Simulation summary

Pb3S2Se (space group C2/c), -2.4% biaxial strain in the (001) plane
functional: HISS+SOC
theoretical band gap: 0.00 eV

Co2SnSi2 (space group P-3m1, No. 164)
functional: rSCAN
theoretical band gap: 0.00 eV

K2HgSe (space group Fm-3m, No. 225)
functional: M06-SX
theoretical band gap: 2.49 eV

ordered K0.25Rb0.75AgSe (space group I4mm, No. 107)
functional: HSE06
theoretical band gap: 1.38 eV

Na2HgSiS2Se2 (space group Fmm2, No. 42)
functional: HSE06
theoretical band gap: 1.69 eV

LaAuCdSb2 (space group P3m1, No. 156)
functional: PBEsol
remark: doubtful: the gap is so narrow that the bands may be crossed or inverted
theoretical band gap: 0.13 eV

SrZnAsH (space group P3m1, No. 156)
functional: QSGW
theoretical band gap: 2.47 eV

beta-TeO3, (0001) plane strained biaxially by -1.2%
functional: MN12-SX
theoretical band gap: 3.29 eV
experiment: unstrained TeO3 (VF3-type rhombohedral (phase I, beta-TeO3), R-3c): band gap 3.25 eV (powder)

LiAgIn2Te4 (space group I-4, No. 82)
functional: PBE0
theoretical band gap: 2.22 eV

ordered In0.25Al0.75N (space group P3m1, No. 156)
functional: QSGW
theoretical band gap: 3.45 eV

Cd4SnTe5 (space group R-3m)
functional: HSE06
theoretical band gap: 0.00 eV

HfZrS2Se2 (space group Cm), +3% uniaxial strain along [010]
functional: HSE06+D3
theoretical band gap: 1.37 eV

ScGaIn2S6 (space group Pm, No. 6)
functional: HSE06
theoretical band gap: 2.39 eV

3R-MoSe2 (space group R3m, No. 160)
functional: LDA
theoretical band gap: 0.76 eV
experiment: MoSe2 (R3m): optical gap 1.54 eV (nanostructure, 1 layer, photoluminescence)

hcp Ag (space group P63/mmc), +2.25% shear strain between [0001] and [11-20]
functional: mBEEF
theoretical band gap: 0.00 eV
experiment: unstrained Ag (Fm-3m): band gap 0 eV (a metal, no gap)

ScTa2Ru3 (space group P4/mmm), on the lattice of LaTa2Ru3
functional: HISS
theoretical band gap: 0.00 eV